Simulation summary

| Compound | Symmetry | Case | Functional | Remark | Result | measured |
|---|---|---|---|---|---|---|
| ZnCd2SeTe2 | No. 8 | - | HSE03 | - | calculated direct gap Eg,dir 1.367 eV | - |
| CsPO2H2 | No. 62 | (010)-oriented surface, 9.9 Å film | HSE06 hybrid DFT | - | calculated direct gap Eg,dir 5.757 eV | - |
| TiNa2O3 | - | thin film exposing the (001) face, about 8 Å thick, with K for the outermost Na | optB86b-vdW | - | calculated direct gap Eg,dir 2.746 eV | - |
| LaBaNO | No. 160 | - | HSE06 hybrid DFT | - | calculated direct gap Eg,dir 1.930 eV; directional harmonic mean hole mass ⟨1/mh*⟩⁻¹ 1.091 m₀ | - |
| Sn5S6 | No. 12 | (010)-oriented surface, 11.2 Å film | r2SCAN meta-GGA | - | calculated direct gap Eg,dir 0.738 eV | - |
| InTe | No. 140 | (101)-oriented surface, 10.8 Å film | HSE06 hybrid DFT | doubtful: the gap is so narrow that the bands may be crossed or inverted | calculated direct gap Eg,dir 0.762 eV | bulk InTe (tetragonal TlSe-type, I4/mcm): band gap 0.4 eV (77 K, scanning tunnelling spectroscopy) |
| hexagonal K3Bi | P63/mmc | (0001) surface, 10.9 Å film | HSE06 hybrid DFT | - | calculated direct gap Eg,dir 0.668 eV | - |
| GaIn4N5 | No. 44 | (100)-oriented surface, 6.9 Å film | rev-vdW-DF2 | - | calculated direct gap Eg,dir 0.760 eV | Ga0.2In0.8N (alloy, P63mc): band gap 0.98 eV (film, 10 K, photoluminescence) |